First-principles data

compound, space group, system, theory, remark, result, lab value
CsLiZnF6, P312, -, HSE, -, lowest zone-center optical phonon frequency (negative if imaginary) -459.1 cm⁻¹, -
LaAg5, P6/mmm, -, LDA, -, V/N 20 Å³ per atom, -
Fe2Co3, I4/mmm, -, GGA-PBEsol, -, electronic DOS in a window of about ±0.2 eV centered on the Fermi energy 0.737 states/eV per atom; DOS spin polarization near E_F -62.36 %; highest spin moment of any atom 2.635 Bohr magnetons, -
gallium arsenide, P4_2/mnm, -, r²SCAN, -, V/N 24 Å³ per atom, GaAs (F-43m): volume 22.59 Å³/atom (diffraction)
VNO, P21/c, -, HSE, -, calculated lowest direct band-gap energy E_dir 1.702 eV, -
CaNi2Si, Pmmn, -, vdW-DF-cx, doubtful: it includes the strain energy of another functional's geometry, formation energy from the elements -0.5 eV per atom, -
HfSnO4, Cmmm, -, PET-MAD-S 1.6+D3(BJ) (machine-learned potential), -, V/N 12 Å³ per atom, -
InBi, P4/nmm, +2.25% shear strain between [100] and [001], r²SCAN, doubtful: it relaxed to a cell whose proportions differ from the given one's by over 8%; without LO-TO splitting, highest-frequency Γ mode without LO–TO splitting 137 cm⁻¹, -
SrCa2Si, P4/mmm, on the lattice of SrCa2Ga, HSE, -, calculated E_gap 0.0 eV, -
Cs2TiF4Cl2, C2/m, +0.8% biaxial strain in the (001) plane, GGA-PBEsol, -, total energy per atom referenced to zero strain 0.192 meV per atom; mean in-plane normal stress in the tension-positive convention 0.146 GPa, -
Au4GeBi2S, I4/mmm, -, GGA-PBEsol, -, formation energy from the elements 0.1 eV per atom, -
V2In, I4/mmm, -, r²SCAN, without LO-TO splitting, highest-frequency Γ mode without LO–TO splitting 303 cm⁻¹, -
Hg2Al, Cmmm, -, LDA, -, lowest zone-center optical phonon frequency (negative if imaginary) -57.50 cm⁻¹, -
Ca2TeH2, I4/mmm, -, PBEsol on HSE06 bands + spin-orbit coupling, -, "orientation-averaged electron mobility at 300 K 84.08 cm²/Vs; μ_e in the basal plane at 300 K 85.66 cm²/Vs; c-axis electron mobility at 300 K 80.93 cm²/Vs; hole mobility μ_h at 300 K (averaged over directions) 17.51 cm²/Vs; basal-plane hole mobility at 300 K 26.07 cm²/Vs; μ_h,c (300 K) 0.372 cm²/Vs", -
NbCr3C4, Pm-3m, -, SevenNet-0 (machine-learned potential), -, formation energy from the elements 0.1 eV per atom, -
cesium tin iodide, I4/mcm, -, PBEsol0, -, calculated lowest direct band-gap energy E_dir 1.253 eV, -
carbon disulfide, Pa-3, -, HSE06+BSE, -, binding energy of the first direct exciton 3.309 eV, -
Ga2NP, P3m1, -, rSCAN, doubtful: the cell isn't fully relaxed, V/N 16 Å³ per atom, -
ruthenium, -, -, TPSS, -, electronic DOS in a window of about ±0.2 eV centered on the Fermi energy 0.817 states/eV per atom; Fermi-surface average of v_F 6.431 10⁵ m/s, -
FrCs2I3Br6, C2/m, -, r2SCAN+D4, -, "relative permittivity ε_r (electronic contribution, averaged over directions) 3.544; zero-frequency electronic refractive index (directional average) 1.883", -
BaSn3Te4, Pm-3m, -, MS-PBEl, doubtful: it includes the strain energy of another functional's geometry, formation energy from the elements -0.6 eV per atom, -
Si4GeSn3, Cmm2, -, r²SCAN, -, lowest zone-center optical phonon frequency (negative if imaginary) 62.20 cm⁻¹, -
Ge2Si, Imm2, -3% uniaxial strain along [001], LDA, doubtful: the gap is so narrow that the bands may be crossed or inverted, calculated lowest direct band-gap energy E_dir 0.927 eV, -
TlSnI3, R-3, -, r2SCAN+rVV10, -, electron effective mass 0.55 m0, -